Calculated properties

1. SnSi5C6 in P3m1, +2.25% biaxial strain in the (0001) plane, other dimensions held: PBE+D3 computed direct band gap 2.528 eV
2. orthorhombic NiTiSi, -1% (001) biaxial strain: PBE D(E) averaged from about 0.4 eV below to about 0.4 eV above E_F 0.547 states/eV per atom, strain-induced change in total energy 2.910 meV/atom, average in-plane stress (tensile positive) -3.329 GPa
3. ordered In0.5Ga0.5As in R-3m: PW91+SOC computed band gap 0.00 eV [expt.: In0.5Ga0.5As (alloy): band gap 0.8 eV (polycrystal, 100 K, direct, n = 5e16 to 2.5e18 cm-3, photoconductivity)]
4. Mn2VMg2O8 in Pmn21: PBE+U largest on-site spin moment 3.140 μ_B
5. Ag3Cu3NAs in Pmmm: PBE (remark: doubtful: the gap is so narrow that the bands may be crossed or inverted) computed band gap 0.05 eV
6. Cu3In in Pm-3m: r2SCAN D(E) averaged from about 0.2 eV below to about 0.2 eV above E_F 0.274 states/eV per atom, Fermi velocity averaged over the Fermi surface 12.22 10⁵ m/s
7. SnSSe, 2D form, biaxial in-plane strain ε = -1.2%: rev-vdW-DF2 strain-induced change in total energy 3.128 meV/atom, mean normal membrane stress (tension positive) -1.027 N/m
8. InN in Fm-3m, constrained to the PrN lattice: PBE (remark: doubtful) D(E) averaged from about 0.2 eV below to about 0.2 eV above E_F 0.210 states/eV per atom
9. Sn2ScCuO6 in Amm2: LDA enthalpy of formation -1.71 eV atom⁻¹
10. ZrAl2CaO6 in R32: HSE06 computed direct band gap 5.202 eV
11. Fe3Co2 in Fmmm, +2.25% biaxial strain in the (001) plane: PBEsol lattice constant a 2.846 angstrom, unit cell dimension b 4.034 angstrom, unit cell dimension c 19.44 angstrom, calculated density 8.492 g/cm³, average nearest-neighbor distance ⟨d_NN⟩ 2.401 angstrom, shortest center-to-vertex distance in the Co coordination polyhedron 2.395 angstrom
12. cinnabar-type HgSe, constrained to the HgS lattice: PBE+D3(BJ) (remark: without LO-TO splitting) highest optical phonon frequency at Γ 206 1/cm [expt.: unstrained HgSe (F-43m): highest zone-centre phonon 133 cm⁻¹ (90 K, Raman scattering)]
13. AlGaSc2S6 in R3, +2% [0001] uniaxial strain, lateral dimensions fixed: B3LYP computed direct band gap 3.149 eV
14. Mg6S5Se in P3m1: PBE+rVV10L computed direct band gap 2.620 eV
15. Heusler SnVNi2 in Fm-3m: SevenNet-l3i5 (machine-learned potential) enthalpy of formation -0.14 eV atom⁻¹
16. 1T-PtS2: LDA (remark: doubtful: it relaxed to a cell whose proportions differ from the given one's by over 8%; without LO-TO splitting) highest optical phonon frequency at Γ 349 1/cm [expt.: PtS2 (P-3m1): highest zone-centre phonon 343 cm⁻¹ (film, Raman)]
17. ZnMgGe2O6 in R3: PBEsol enthalpy of formation -1.91 eV atom⁻¹
18. WReS2Se2, sheet: WC (remark: doubtful) electron work function 4.11 eV
19. CdPbSSe in Cm: rSCAN (remark: doubtful: it includes the strain energy of another functional's geometry) enthalpy of formation -0.62 eV atom⁻¹
20. InCuF4 in C2/m, -2.4% (001) biaxial strain: r2SCAN (remark: doubtful: the gap is so narrow that the bands may be crossed or inverted) computed direct band gap 0.080 eV
21. HfSi5C6 in P3m1: LDA electron effective mass m* 1.04 m_e
22. VNbO4 in Pmma, -1.5% uniaxial strain along [010]: PBE D(E) averaged from about 0.4 eV below to about 0.4 eV above E_F 0.414 states/eV per atom, spin polarization P close to the Fermi level 50.37 %, largest on-site spin moment 1.079 μ_B, strain-induced change in total energy 2.420 meV/atom, uniaxial stress (+ tensile, − compressive) -2.765 GPa
23. B6N5P in P-62m, pressurized to 3 GPa: rev-vdW-DF2 computed direct band gap 0.727 eV
24. AlB3N4 in Pm, +2% [100] uniaxial strain, lateral dimensions fixed: rev-vdW-DF2 computed band gap 2.82 eV